kesterite Cu2ZnSnS4 / WC (remark: without LO-TO splitting) / ω_max(Γ) 340 cm-1; vs experimental value: highest zone-centre phonon 352 cm⁻¹ (single crystal, polarised Raman scattering)
cubic Pt7Ni (Fm-3m), biaxially strained by -1% in the (001) plane / MACE-MPA-0 (machine-learned potential) (remark: without LO-TO splitting) / ω_max(Γ) 202 cm-1
tetragonal ZnGa2SiAs4 (I-42m), (100) in-plane biaxial strain of +2%, no out-of-plane cell relaxation / PET-OMAD-S (machine-learned potential) (remark: without LO-TO splitting) / ω_max(Γ) 357 cm-1
tetragonal NbAuAl2 (P4/mmm), biaxially strained by -1% in the (100) plane / HSE06 hybrid DFT (remark: without LO-TO splitting) / ω_max(Γ) 336 cm-1
orthorhombic Pb2CdS3 (Immm) / MACE-MPA-0 (machine-learned potential) (remark: without LO-TO splitting) / ω_max(Γ) 217 cm-1
trigonal AlGa3P2As2 (P3m1), 4 GPa / HSE06 hybrid DFT (remark: without LO-TO splitting) / ω_max(Γ) 450 cm-1
orthorhombic Ti3O (Cmmm) / DFT (PBEsol) (remark: without LO-TO splitting) / ω_max(Γ) 605 cm-1
trigonal MgCdSnS3 (P3m1) / HSE06 hybrid DFT (remark: without LO-TO splitting) / ω_max(Γ) 300 cm-1
BC8 Si, 8 GPa / SG4 (remark: without LO-TO splitting) / ω_max(Γ) 539 cm-1; vs experimental value: Si (diamond, Fd-3m) at ambient pressure: highest zone-centre phonon 520.2 cm⁻¹ (single crystal, 298 K, Raman scattering)
rhombohedral ordered Hg0.5Cd0.5Se (R3m), fixed HgZnSe2 cell / r2SCAN meta-GGA (remark: without LO-TO splitting) / ω_max(Γ) 223 cm-1
anti-CdI2-type Ti2O (P-3m1), under uniaxial strain of +2% in the [1-100] direction / DFT-LDA (remark: without LO-TO splitting) / ω_max(Γ) 525 cm-1
La2ZnCd (Pmm2) / PET-MAD-S 1.6 (machine-learned potential) (remark: without LO-TO splitting) / ω_max(Γ) 126 cm-1